Computed values

AM05 run on orthorhombic Ir2FeCr [Pmmm, no. 47] (remark: doubtful: it relaxed to a cell whose proportions differ from the given one's by over 8%) finished: atomic volume = 13 Å3/atom
r²SCAN run on trigonal Sc6AsN5 [P31m, no. 157], +0.5% isotropic strain within the (0001) plane finished: atomic volume = 16 Å3/atom
GGA-PBEsol run on tetragonal AuPt4Mn5 [P4/mmm, no. 123], ferromagnetic configuration finished: atomic volume = 15 Å3/atom
PET-MAD-S 1.6 (machine-learned potential) run on Mg5BeS3Se3 [P3m1] finished: atomic volume = 23 Å3/atom
HSE run on trigonal Mn3PdPt2 [P3m1, no. 156] (remark: not the ground state) finished: atomic volume = 16 Å3/atom
GGA-PBEsol run on NbMoCo10 [R-3] finished: atomic volume = 11 Å3/atom
r²SCAN run on orthorhombic Ga2GeSe5 [Cmcm, no. 63] finished: atomic volume = 28 Å3/atom
PET-OMat-S (machine-learned potential) run on Ta3Ru3Pd2 [Pmmm], -1.5% biaxial strain in the (100) plane finished: atomic volume = 15 Å3/atom
MACE-MPA-0 (machine-learned potential) run on orthorhombic ordered Rb0.5Cs0.5O3 [Cmmm, no. 65] (remark: doubtful: it relaxed to a cell whose proportions differ from the given one's by over 8%) finished: atomic volume = 21 Å3/atom
r2SCAN+D3(BJ) run on C8H8OS2 [P-1], +1.5% biaxial strain in the (001) plane finished: atomic volume = 10 Å3/atom; vs experiment: unstrained C8H8OS2 (P-1): volume 10.56 Å³/atom (123 K, diffraction)
GGA-PBEsol run on tetragonal Al2Ru3Mn [P4/mmm, no. 123] (remark: not the ground state) finished: atomic volume = 13 Å3/atom
r2SCAN+rVV10 run on monoclinic C22F14 [C2/m, no. 12], at p = 8 GPa finished: atomic volume = 10 Å3/atom; vs experiment: C22F14 (C2/m) at ambient pressure: volume 12.50 Å³/atom (diffraction)
PET-OMat-S (machine-learned potential) run on rhombohedral La8P3NS3 [R-3m, no. 166], +2% isotropic strain within the (10-10) plane finished: atomic volume = 28 Å3/atom
GGA-PBEsol run on tetragonal Pd3IrGe2Si2 [P4mm, no. 99] finished: atomic volume = 15 Å3/atom
r2SCAN-L run on cubic InCd3 [Pm-3m, no. 221] finished: atomic volume = 23 Å3/atom
r²SCAN run on rhombohedral ScBiTe3 [R3m, no. 160] finished: atomic volume = 33 Å3/atom